1. Os3As2 (#164), +4.5% shear strain between [0001] and [11-20]: r2SCAN+SOC density of states within about 0.2 eV of the Fermi level 0.692 states/eV per atom, energy relative to the unstrained cell 8.784 meV/atom, shear stress 3.923 GPa
2. La2Pt2Al (#71): DFT (PBEsol) density of states within about 0.2 eV of the Fermi level 0.726 states/eV per atom, shear modulus (Hill average) 31.50 GPa, Young's modulus (Hill average) 85.91 GPa, Poisson's ratio (Hill average) 0.363, longitudinal speed of sound in a polycrystal 3.769 km/s, transverse speed of sound in a polycrystal 1.745 km/s
3. RbBaSb (#129): DFT (PBEsol) mean electron mass 0.26 electron masses
4. BaMg2P2 (I4/mmm): B1WC calculated smallest direct gap 2.091 eV
5. ZrV4W (#216), at 9 GPa: DFT (PBEsol) lowest optical phonon at the zone centre (negative if imaginary) 161.6 cm⁻¹
6. ScZr2MgN (#123), +0.8% biaxial strain in the (001) plane: DFT (PBEsol) density of states within about 0.2 eV of the Fermi level 0.484 states/eV per atom, energy relative to the unstrained cell 2.062 meV/atom, mean in-plane stress, positive in tension 2.237 GPa
7. Si3P4 (Fd-3m): HSE06 hybrid DFT (remark: doubtful) density of states within about 0.4 eV of the Fermi level 0.247 states/eV per atom
8. Nb2Fe3Sn2 (#160): MACE-MPA-0 (machine-learned potential) shear modulus (Hill average) 76.83 GPa, Young's modulus (Hill average) 203.9 GPa, elastic constant C11 302.5 GPa, elastic constant C12 149.8 GPa, elastic constant C13 136.4 GPa, elastic constant C33 314.8 GPa
9. Zn2Sc3InO8 (#166): MACE-MPA-0 (machine-learned potential) energy of formation -2.70 eV per atom
10. PtPdIn (C2/m), +1.8% shear strain between [010] and [001]: HSE06 hybrid DFT calculated band gap 0.00 eV
11. SrCu2Te2 (#164): BEEF-vdW calculated smallest direct gap 0.829 eV
12. Rb3Al2GaBi3H3 (#146): MACE-MPA-0 (machine-learned potential) volume 28.7 Å³ per atom
13. Ti3N (R-3c): DFT (PBEsol) bulk modulus 167 GPa
14. InSnBr3 (#12): DFT (PBEsol) transverse speed of sound in a polycrystal 1.075 km/s, elastic Debye temperature 110.4 K
15. LiO (P-62m), +3% uniaxial strain along [1-100]: PBEsol0 calculated band gap 4.78 eV [measured: unstrained LiO (P63/mmc): optical gap = 3.0 eV (powder, 295 K, UV/Vis diffuse reflectance)]
16. Hf4Mo (#166): MACE-MPA-0 (machine-learned potential) bulk modulus 131 GPa